crystal  space group  case  functional  remark  atomic volume [Å³/atom]  measured
NaWOH<sub>3</sub>  P-1, #2  -  WC  -  10.4  -
ScAlN<sub>2</sub>  C2/m, #12  -  DFT-PBEsol  -  9.8  -
Zn<sub>2</sub>SeTe  R3m, #160  -  PET-MAD-S 1.6+D3(BJ) (machine-learned potential)  -  25.1  -
4H-Ag  P63/mmc  started as P63/mmc  DFT (LDA)  -  16.3  volume = 18.04 Å³/atom (diffraction)
tin antimonide  Pmna, #53  -  SevenNet-l3i5 (machine-learned potential)  -  29.0  SnSb (Fm-3m): volume = 28.79 Å³/atom (diffraction)
strontium zirconium oxide  P4mm, #99  at 3 GPa  rigid-ion Morse (force field)  doubtful  14.2  SrZrO3 (Pnma) at ambient pressure: volume = 13.79 Å³/atom (diffraction)
HfZrS4  P21/m  -  MACE-MPA-0 (machine-learned potential)  -  20.6  -
Ba<sub>3</sub>PbS<sub>4</sub>  Pm-3m, #221  -  DFT-PBE  -  31.7  -
cubic hafnium dioxide  Fm-3m, #225  at 3 GPa  DFT-r2SCAN  -  10.7  HfO2 (Fm-3m) at ambient pressure: volume = 11.15 Å³/atom (diffraction)
wurtzite AlN  P63mc  +1.6% biaxial strain in the (11-20) plane  MEAM (force field)  -  10.6  unstrained AlN (P63mc): volume = 10.43 Å³/atom (diffraction)
MgCdZn<sub>4</sub>O<sub>6</sub>  P2/m, #10  +1.6% biaxial strain in the (001) plane  DFT-PBEsol  -  10.5  -
titanium aluminide  P-6m2, #187  -  EAM (force field)  -  16.6  -
Pd<sub>4</sub>GeSi<sub>3</sub>  Pm, #6  -3% biaxial strain in the (010) plane  SevenNet-l3i5 (machine-learned potential)  -  15.3  -
Ca<sub>4</sub>ZrO<sub>6</sub>  R-3c, #167  -  DFT-PBEsol  -  13.5  -
HfTiNbN<sub>3</sub>  P3m1, #156  -  DFT (LDA)  -  10.2  -
HfGe2TiO8  Pmm2  -  DFT-PBEsol  -  11.1  -